Compound & Space group & System & Functional & Remark & Electron affinity [eV] & experiment \\
\hline
trigonal In$_5$GaN$_6$(10$\bar{1}$0) & P31m, no. 157 & 5.2 Å thick film & optB88-vdW & - & 5.06 & - \\
NbIr2BiS8 & Pmn21 & freestanding sheet, N = 2 layers & DFT-HSE06 & - & 5.49 & - \\
monoclinic ordered CuIn$_{0.5}$Al$_{0.5}$O$_2$(0 1 0) & C2/m, no. 12 & 6.1 Å thick film & vdW-DF-C09 & - & 4.42 & - \\
Janus SnSSe & P3m1, no. 156 & 2D sheet, 4L & HSEsol & doubtful: the run may have ended in a false, metastable or unconverged electronic or spin state & 5.59 & - \\
rhombohedral Cs$_2$O(11$\bar{2}$0) & R$\bar{3}$m, no. 166 & 12.8 Å thick film & PBE0@PBE & - & 1.01 & Cs2O (R-3m): electron affinity = 0.6 eV \\
YScN2 & P4/mmm & (110) surface, 4.7 Å film & HSE03 & - & 2.06 & - \\
diamond-cubic Ge(1 1 1) & Fd$\bar{3}$m, no. 227 & H-capped slab of thickness 9.8 Å & DFT (LDA) & - & 3.38 & - \\
rhombohedral BeZnS$_2$(11$\bar{2}$0) & R3m, no. 160 & 7.2 Å thick film & DFT-PBEsol & - & 3.27 & - \\
monoclinic Al$_2$Se$_3$(0 1 0) & Cc, no. 9 & 6.7 Å thick film & PBEsol+D3 & - & 3.84 & - \\
hexagonal GaP(10$\bar{1}$0) & - & 6.6 Å thick film & PBE+D3 & - & 3.65 & GaP (F-43m): electron affinity = 4 eV (300 K) \\
wurtzite GaN & P63mc & (10-10) surface, 5.5 Å film & DFT-PBE & - & 3.74 & electron affinity = 4.06 eV ((10-10) face, scanning tunnelling spectroscopy in vacuum) \\
monoclinic NaSbO$_2$(0 0 1) & C2/c, no. 15 & 6.6 Å thick film & DFT-r2SCAN & - & 2.96 & - \\
Bi2Sb4Te9 & C2/m & sheet, 1 layer & PBEsol+D3 & - & 4.09 & - \\
rhombohedral ordered In$_{0.8}$Al$_{0.2}$P$_{0.2}$As$_{0.8}$(11$\bar{2}$0) & R3m, no. 160 & 4.3 Å thick film & PBE+D3 & - & 3.41 & - \\
HfSSe & P3m1 & sheet, 2 layers & rVV10 & - & 5.12 & - \\
thenardite (Na$_2$SO$_4$) & Fddd, no. 70 & (0 1 0)-oriented surface, 7.1 Å thick film & DFT (LDA) & - & 2.27 & - \\
berndtite (SnS$_2$) & P$\bar{3}$m1, no. 164 & 2D sheet, 3L & HSE03 & - & 5.03 & SnS2 (P-3m1): electron affinity = 4.16 eV (single crystal, 300 K, slight surface contamination, possible band bending, XPS and IPES) \\
MgBi2TiO6 & R-3 & (11-20) surface, 11.3 Å film & DFT-PBEsol & - & 3.76 & - \\
rhombohedral CdCl$_2$ & R$\bar{3}$m, no. 166 & 2D sheet, 2L & SCAN & - & 3.98 & - \\
ordered GaSe$_{0.75}$S$_{0.25}$ & - & 2D sheet & SCAN & doubtful & 3.72 & - \\
LaYO3 & P3m1 & (11-20) surface, 7.6 Å film & HSE06@PBE & - & 1.07 & - \\
In3P2Sb & P3m1 & (11-20) surface, 8.7 Å film & DFT (LDA) & - & 4.31 & - \\
monoclinic ordered Mg$_{0.5}$Cd$_{0.5}$Cl$_2$ & C2/m, no. 12 & 2D sheet, 2L & DFT-HSE06 & - & 3.33 & - \\
orthorhombic NbVO$_5$(1 0 0) & Pmn2$_1$, no. 31 & 7.4 Å thick film & DFT-PBE & - & 4.91 & - \\